First-principles data

DFT-PBEsol predicts that Na3Sr2CaSb2Bi [Amm2] has a V/N of 30 Å^3/atom.

MACE-MPA-0 (machine-learned potential) predicts that Zn₃Cu₂AuHf₃ [P6̄2m] (remark: doubtful: it relaxed to a cell whose proportions differ from the given one's by over 8%) has a V/N of 17 Å^3/atom.

PET-OMAD-S (machine-learned potential) gives Zn₂Cu₄SiGeS₈ [C2] a V/N of 18 Å^3/atom.

PET-MAD-S 1.6 (machine-learned potential) gives Y3GaAl3N7 [Cm] a V/N of 14 Å^3/atom.

PET-OMat-S (machine-learned potential) gives PuK₂Cl₆ [C2/m] a V/N of 34 Å^3/atom. In experiments on it, the volume is 31.14 Å³/atom (diffraction).

DFT-r2SCAN gives CrTiAs [P6̄2m] a V/N of 14 Å^3/atom.

DFT-r2SCAN predicts that Pb2CdS3 [Imm2] has a V/N of 26 Å^3/atom.

PET-OMat-S (machine-learned potential) predicts that IrCo2NiGa4 [R-3m] has a V/N of 13 Å^3/atom.

r2SCAN+D3(BJ)-ATM predicts that Cu₄Pt₅Mo [P4/mmm] has a V/N of 14 Å^3/atom.

r2SCAN+D3(BJ) predicts that Cu₂O₃ [Fdd2] (remark: doubtful: it relaxed to a cell whose proportions differ from the given one's by over 8%) has a V/N of 10 Å^3/atom.

HSE06+D3 predicts that AlGeTe₃ [P3̄1m] has a V/N of 30 Å^3/atom.

DFT-PBEsol gives Cu₂Pd₅AgFe [Fmm2] a V/N of 14 Å^3/atom.

PET-OMat-S (machine-learned potential) gives AlCuFe [P4/nmm] a V/N of 12 Å^3/atom.

GAM predicts that SrPb2V2O8 [R-3m] has a V/N of 15 Å^3/atom.

DFT-PBEsol predicts that pyrochlore Ir₂Y₂O₇ has a V/N of 12 Å^3/atom.

DFT-PBEsol predicts that AlPt₂Ni₂Si₇ [Fmm2] has a V/N of 15 Å^3/atom.

DFT-r2SCAN predicts that Pd₂Ti₄Si₃Ge [Amm2] has a V/N of 15 Å^3/atom.

DFT-HSE06 predicts that SnCdS₂ [P6₃mc] has a V/N of 27 Å^3/atom.

r2SCAN+SOC predicts that IrRuSrSi₂ [I4̄m2] has a V/N of 18 Å^3/atom.

GAM gives RuNbN [P4/nmm] a V/N of 12 Å^3/atom.

DFT-PBEsol gives ZnW2Cu12 [C2/m] a V/N of 12 Å^3/atom.

PET-OMat-S (machine-learned potential) predicts that Al₄Ag₄Cu [I4/mmm] has a V/N of 16 Å^3/atom.

DFT-r2SCAN predicts that InMoO₄ [Cmmm] has a V/N of 12 Å^3/atom.

DFT-HSE06 gives PdRhScY [Imm2] a V/N of 19 Å^3/atom.